* MgHg2ZnTe4 in No. 6, P = 3 GPa: HSE06@PBE calculated band gap 1.16 eV
* WSSe in No. 187: HSE03 calculated band gap 1.13 eV [experimental value: WSSe (P3m1): optical gap 1.9 eV (film, 1 layer, 0 K, photoluminescence)]
* tetragonal PbTiO3 in No. 99, under uniaxial strain of +0.5% in the [001] direction: LAK calculated band gap 2.25 eV
* Na2Sb2O3S3 in R3: PBE calculated band gap 0.00 eV
* α-MoO3: PBE0@PBE calculated band gap 4.04 eV [experimental value: band gap 2.9 eV (direct)]
* stannite Cu2CdSnS4, lattice fixed to that of Cu2ZnSnS4: HSE06 calculated band gap 1.14 eV [experimental value: unstrained Cu2CdSnS4 (stannite, I-42m): band gap 1.29 eV (direct)]
* CdZnSSe in No. 156, (0001) plane strained biaxially by +1.5%, remaining dimensions unchanged: PBEsol+D3 calculated band gap 0.65 eV [experimental value: Cd0.5Zn0.5S0.5Se0.5 (wurtzite, P63mc): band gap 2.45 eV (film, 300 K, optical transmission)]
* MoAsI in No. 62: LDA calculated band gap 0.00 eV
* Hf2TiO6 in No. 164, P = 10 GPa: PBE0 calculated band gap 4.33 eV
* rhombohedral BaTiO3 in No. 160, under uniaxial strain of -1.6% in the [0001] direction: r2SCANh calculated band gap 3.39 eV [experimental value: unstrained BaTiO3 (tetragonal, P4mm): band gap 3.3 eV]
* SnGe2Si3N8 in No. 6, under uniaxial strain of -1% in the [100] direction: HSE06@PBE calculated band gap 3.97 eV
* Cu3AsS4 in No. 215: LDA calculated band gap 0.00 eV [experimental value: Cu3AsS4 (phase not stated): band gap 1.24 eV (298 K)]
* CoSn2 in No. 140: PBE calculated band gap 0.00 eV
* ReMoO6 in P21/m, +2.25% shear strain between [001] and [010]: PBE calculated band gap 0.00 eV
* HfNbCr2Mo4 in No. 123, under uniaxial strain of -1% in the [001] direction: optB88-vdW calculated band gap 0.00 eV
* W2SSe3 in No. 31, (001) plane strained biaxially by -1.5%: GFN1-xTB (tight binding) calculated band gap 1.39 eV
* BiSeBr in No. 62, lattice fixed to that of BiSBr: HSE06@PBE calculated band gap 1.94 eV [experimental value: unstrained BiSeBr (Pnma): optical gap 1.54 eV (light polarised E perpendicular to c)]
* TiMo3Fe8 in No. 156, under uniaxial strain of -1% in the [0001] direction: LDA calculated band gap 0.00 eV
* CsLiSe2 in No. 194: PBEsol calculated band gap 1.03 eV
* GaAlB2N4 in No. 25: HSE06@PBE calculated band gap 3.81 eV
* Al2Ge4O11 in No. 2: PBE0@PBE calculated band gap 4.99 eV
* ThSbTe in No. 129, (001) plane strained biaxially by +1%: PBEsol calculated band gap 0.00 eV
* Na3BiSe3 in No. 198, P = 0.5 GPa: HSE06 calculated band gap 2.52 eV
* Zr2CN in No. 166: LDA calculated band gap 0.00 eV
* LaYO3 in No. 156: HSE06 calculated band gap 5.55 eV
* half-Heusler MnPdSb in F-43m, no spin: LDA calculated band gap 0.00 eV
* Ga6AsN5 in No. 157: HSE06@PBE calculated band gap 2.05 eV
* Ge2SbInS5 in No. 156: HSE06@PBE calculated band gap 1.21 eV
* CaCl2 in No. 225, [110]–[001] shear strain: +3.38%: GW (G0W0 from PBE) calculated band gap 7.59 eV [experimental value: unstrained CaCl2 (Pnnm): band gap 10.5 eV (single crystal, XPS and quantum yield)]
* Li2MgSb in P4/mmm: r2SCAN calculated band gap 0.00 eV
* Ga2PAs in Pmc21, +1.2% uniaxial strain along [010]: HSE06@PBE calculated band gap 1.50 eV [experimental value: unstrained Ga2PAs (alloy, F-43m): band gap 2.0 eV (300 K)]
* HfSnO4 in No. 164, (0001) plane strained biaxially by +2%: HSE06@PBE calculated band gap 3.23 eV